[DFT (PBEsol)] Ga₄B₃As₇ (R3m): G_H = 58.17 GPa, Young's modulus E in the Hill approximation = 142.8 GPa, C11 = 160.7 GPa, C12 = 46.77 GPa, C13 = 41.10 GPa
[DFT (LDA)] ZnTe (F-43m), -0.5% biaxial strain in the (001) plane: atomic volume = 26.6 Å³/atom; vs lab value: unstrained ZnTe (F-43m): volume = 28.22 Å³/atom (diffraction)